## LiC (010) [Immm], 21.7 Å slab
r²SCAN results
electron affinity χ: 3.43 eV

## WMoSi4 [Cmmm]
PBE results
lowest q = 0 optical phonon frequency ν_opt (minus sign if imaginary): 172.7 1/cm

## Ge2SeTe [P2_1/m]
rev-vdW-DF2 results
remark: doubtful: the gap is so narrow that the bands may be inverted
electron effective mass m*: 0.21 m_e

## Sr2OI2 [Ibam]
MACE-MPA-0 (machine-learned potential) results
average volume per atom: 32.9 Å3/atom
experiment: volume 31.09 Å³/atom (173 K, diffraction)

## cubic BaZrO3 [Pm-3m], In substituting for Ba, 1 in 7
LDA results
total spin moment per cell: 0.998 Bohr magnetons

## CaMgCr4O8 [F-43m]
PBEsol results
remark: not the ground state
density ρ: 4.334 g/cm3
average nearest-neighbor distance: 1.997 Å
lattice parameter along the a axis: 8.497 Å
mean nearest-neighbour (NN) distance of magnesium for a coordination number of 4: 2.019 Å
mean nearest-neighbour (NN) distance of calcium for a coordination number of 4: 2.129 Å

## Mo2S2SeTe [P3m1], neutral Se vacancy, 24-atom cell
r²SCAN+D3(BJ) results
mean outward displacement of first-shell atoms from the defect site: -0.023 Å
maximum host-atom displacement Δr_max: 0.037 Å

## ScInO3 [R3c], (11-20) surface, 5.4 Å film
BLYP results
electron affinity χ: 4.10 eV